When Ge3Sn4 [C2/m] is calculated with MACE-MPA-0 (machine-learned potential), the volume is 26 Å³/atom.
We ran PET-OMat-S (machine-learned potential) on CsNaMgPb [Ama2] and found that its volume is 42 Å³/atom.
We ran PET-OMat-S (machine-learned potential) on In7P6Sb [R3m] and found that its volume is 28 Å³/atom.
When MoZrN2 [R-3m] is calculated with MACE-MPA-0 (machine-learned potential), the volume is 11 Å³/atom.
When MgBeSi2As4 [I-4] (-1% biaxial strain in the (001) plane) is calculated with MN15, the volume is 21 Å³/atom.
We ran HSE06 hybrid DFT on Fr3CuAg2Bi2 [C2/m] and found that its volume is 41 Å³/atom.
We ran DFT (PBEsol) on Bi2Ag3KRb2 [R-3m] and found that its volume is 33 Å³/atom.
We ran MACE-MPA-0 (machine-learned potential) on Ni6MnMo [P-6m2] and found that its volume is 12 Å³/atom.
When Hf2N2O [C2/m] is calculated with DFT (PBEsol), the volume is 12 Å³/atom.
When ZnPdLa2As2O2 [P-4m2] is calculated with MACE-MPA-0 (machine-learned potential), the volume is 18 Å³/atom.
When GaSbSe2Te [P3m1] is calculated with HSE06+D3(BJ), the volume is 24 Å³/atom.
When PtS2 [R-3m] is calculated with HSE06+D3, the volume is 22 Å³/atom. Experiment gives PtS2 (P-3m1) a volume of 18.26 Å³/atom (diffraction).
When ZrNiGeAs [P4/nmm] (at 8 GPa) is calculated with MACE-MPA-0 (machine-learned potential), the volume is 15 Å³/atom.
We ran WC on B19 TiPt [Pmma] (+1.5% uniaxial strain along [010]) and found that its volume is 15 Å³/atom. When unstrained TiPt (Pm-3m) is measured, the volume is 16.26 Å³/atom (diffraction).
When ordered Hf0.5Zr0.5Pt6In [I4/mmm] is calculated with r2SCAN meta-GGA, the volume is 16 Å³/atom.
When Hf2Mo2C3 [R3m] is calculated with MACE-MPA-0 (machine-learned potential), the volume is 13 Å³/atom.
When BiScO3 [Cc] (-0.75% uniaxial strain along [001]) is calculated with DFT (PBEsol), the volume is 13 Å³/atom. Experiment gives unstrained BiScO3 (C2) a volume of 13.73 Å³/atom (diffraction).
We ran DFT (PBEsol) on ordered LiAl0.5Ga0.5S0.5Se1.5 [P1] and found that its volume is 22 Å³/atom.
When tetragonal Nb5Ge3 (at 10 GPa) is calculated with HSE06 hybrid DFT, the volume is 16 Å³/atom.
We ran DFT (PBEsol) on Ni3Pd [Imm2] (spins ferromagnetic) and found that its volume is 12 Å³/atom.
When La4PtO8 [Cmmm] is calculated with r2SCAN meta-GGA, the volume is 15 Å³/atom.
When Al2Mg3P4 [C2/c] (at 1.5 GPa) is calculated with r2SCAN meta-GGA, the volume is 19 Å³/atom.
When AlGaSe3 [Cmc2_1] (+2.4% biaxial strain in the (010) plane) is calculated with PET-OMat-S+D3(BJ) (machine-learned potential), the volume is 23 Å³/atom.
When HfSc2MgO6 [R3] is calculated with MACE-MPA-0 (machine-learned potential), the volume is 12 Å³/atom.
When Sc2Ba2O5 [P4/mmm] (at 20 GPa) is calculated with PET-MAD-S 1.6 (machine-learned potential), the volume is 14 Å³/atom.
When SnAuBa [P6_3/mmc] is calculated with DFT-LDA, the volume is 30 Å³/atom.
We ran r2SCAN meta-GGA on HgZn3MnZr [R3m] (+0.8% uniaxial strain along [0001]) (remark: doubtful) and found that its volume is 17 Å³/atom.
When ordered Si0.5Sn0.5 [P-4m2] is calculated with optB88-vdW, the volume is 28 Å³/atom.
We ran rev-vdW-DF2 on TiS2 [R-3m] (at 4 GPa) and found that its volume is 19 Å³/atom. Experiment gives TiS2 (C2/m) at ambient pressure a volume of 39.12 Å³/atom (diffraction).
We ran PET-OMat-S (machine-learned potential) on ZrMo4N4 [I4/m] and found that its volume is 11 Å³/atom.
We ran GFN1-xTB (tight binding) on Ti3O [R32] (at 2 GPa) and found that its volume is 14 Å³/atom. In experiments on Ti3O (P-31c) at ambient pressure, the volume is 13.72 Å³/atom (diffraction).
We ran r2SCAN meta-GGA on RbKCu2C4 [P-4m2] (at 2 GPa) and found that its volume is 21 Å³/atom.